Bi4O4Se3 (Cm); r2SCAN+rVV10; mean atomic volume: 19.5 Å^3/atom
stillwellite-type barium borophosphate; r2SCAN meta-GGA; mean atomic volume: 12.9 Å^3/atom [experimental value: volume = 12.92 Å³/atom (diffraction)]
MnVO4 (Imma); r2SCAN+U+rVV10; mean atomic volume: 10.4 Å^3/atom
Sc2CBr2 (R-3m); HSE06+D3; mean atomic volume: 19.0 Å^3/atom
alpha-niobium dioxide (I41/a); HSE06 hybrid DFT; mean atomic volume: 11.6 Å^3/atom [experimental value: volume = 11.72 Å³/atom (diffraction)]
Al2GeSc (I4/mmm); r2SCAN meta-GGA; mean atomic volume: 17.3 Å^3/atom
As6Ca5Sn2 (Pbam); HSE06 hybrid DFT; mean atomic volume: 25.9 Å^3/atom
AlInSb2 (P-4m2); r2SCAN meta-GGA; mean atomic volume: 32.1 Å^3/atom
PtSSe (P3m1); r2SCAN+D4; mean atomic volume: 20.1 Å^3/atom
AcSe3Si (P21/c); r2SCAN meta-GGA; mean atomic volume: 28.1 Å^3/atom
BaLu2O4 (Pnma); r2SCANh; mean atomic volume: 14.8 Å^3/atom
Ge2Te3 (C2); vdW-DF-cx; mean atomic volume: 32.4 Å^3/atom